Crystal & Symmetry & System & lab value & Method & Remark & Result \\
\hline
InAlP₂ & F4̄3m & - & - & PBEsol & - & ΔHf -0.4 eV per atom \\
Ca₃BN₂Br₃ & R32 & biaxial ε∥ = +1%, (0001) plane & - & PBEsol & - & directionally averaged hole effective mass (harmonic mean) 2.800 m0; strain energy Es 0.613 meV/atom; average in-plane stress (tensile positive) 0.466 GPa \\
GeSb₂Te₄ & - & isolated sheet & - & PBE0@PBE & doubtful & EA 3.8 eV \\
Mg₂Hg₂Se₃Te & P3m1 & - & - & PET-MAD-S 1.6 (machine-learned potential) & - & ΔHf -0.8 eV per atom \\
SnO₂ & P3₂21 & - & SnO2 (tetragonal, P42/mnm): band gap = 3.6 eV & PW91 & - & calculated Eg 1.6 eV \\
CdInTeSe & P4/mmm & under uniaxial strain of +4.5% in the [110] direction & - & PBE & - & electronic DOS in a window of about ±0.2 eV centered on the Fermi energy 0.234 states/eV per atom; Fermi velocity averaged over the Fermi surface 10.77 10⁵ m/s \\
ZrSiO₄ & Cmmm & - & ZrSiO4 (phase not stated): electronic permittivity = 3.8 (refractive index squared); ZrSiO4 (zircon, I41/amd): refractive index = 1.923 (at 589.3 nm, 293 K) & PBEsol & - & softest optical mode frequency at q = 0 (negative if unstable) 133.7 cm⁻¹; mean high-frequency relative permittivity 4.588; n∞ (orientational average) 2.142 \\
HfNbCN & P4/mmm & at the lattice parameters of TiNbCN & - & MS2 & - & electronic DOS in a window of about ±0.2 eV centered on the Fermi energy 0.307 states/eV per atom; Fermi velocity averaged over the Fermi surface 8.935 10⁵ m/s \\
BCT-ZnO & - & - & ZnO (P63mc): band gap = 3.2 eV (bulk) & HSE06 & - & calculated Eg 2.6 eV \\
Be₃InPAs₂ & P6̄m2 & - & - & rSCAN & - & electronic DOS in a window of about ±0.2 eV centered on the Fermi energy 0.287 states/eV per atom \\
TiTaGe₂Si₂ & C2 & - & - & SevenNet-l3i5 (machine-learned potential) & - & ΔHf -0.4 eV per atom \\
cubic SrTiO₃ & Pm3̄m & (111)-plane biaxial strain: +2%, cell clamped out of plane & unstrained SrTiO3 (Pm-3m): smallest direct gap = 3.85 eV (spectroscopic ellipsometry at room temperature) & GW (G0W0@LDA) & - & calculated direct gap Eg,dir 3.437 eV \\
Pb2ZrTiO6 & I4mm & -1% biaxial strain in the (100) plane & - & PBEsol & - & unit-cell edge length c 8.215 Å; mass density 8.192 g cm⁻³; average nearest-neighbor distance 2.052 Å; min. Ti–1NN distance 1.833 Å; maximum first-shell Ti–neighbour separation r_max 2.141 Å; relative change in the (100) interplanar spacing 0.742 % \\
Ga₂O₃ & R3̄c & at the lattice parameters of Al₂O₃ & - & PBE & - & average nearest-neighbor distance 1.863 Å; mean distance between the gallium site and the 6 closest atoms 1.936 Å \\
Cd₂PI & R3m & biaxial ε∥ = -0.5%, (0001) plane & - & PET-OMat-S+D3(BJ) (machine-learned potential) & without LO-TO splitting & highest Γ-point phonon frequency 305 cm⁻¹ \\
SnSi₃O₈ & C2 & - & - & PBEsol & - & softest optical mode frequency at q = 0 (negative if unstable) 62.19 cm⁻¹; mean high-frequency relative permittivity 2.524 \\